Compound & Symmetry & Theory & V/N [Å3/atom] & experimental value \\
\hline
spinel SiGe2N4 & - & PET-MAD-S 1.6 (machine-learned potential) & 9.3 & - \\
W & Im-3m & DFT (PBEsol) & 15.7 & volume 15.85 Å³/atom (298 K, diffraction) \\
CdMgZn2Se4 & P-42m & PET-OMat-S (machine-learned potential) & 25.9 & - \\
WN & P63mc & PET-OMAD-S (machine-learned potential) & 11.5 & WN (P-6m2): volume 10.23 Å³/atom (diffraction) \\
PtCu2 & Immm & MACE-MPA-0 (machine-learned potential) & 13.3 & - \\
Fe3Ni & No. 225 & SevenNet-l3i5 (machine-learned potential) & 11.6 & - \\
HfNbCN & P-6m2 & DFT (PBEsol) & 13.2 & - \\
Ga3P2As & No. 44 & MACE-MPA-0+D3(BJ) (machine-learned potential) & 21.1 & - \\